Crystal & Space group & Functional & Volume per atom [Å^3/atom] & experiment \\
\hline
delafossite copper(I) gallium oxide & - & hybrid DFT (HSE06) & 11.0 & volume = 11.32 Å³/atom (diffraction) \\
copper zinc indium sulfide (Cu$_2$ZnIn$_2$S$_5$) & Cm, No. 8 & DFT (r2SCAN) & 20.9 & - \\
tantalum selenide (Ta$_5$Se$_2$) & I4/mmm, No. 139 & r2SCAN+rVV10 & 18.8 & - \\
PrRh2Si2 & I4/mmm & DFT (r2SCAN) & 17.2 & - \\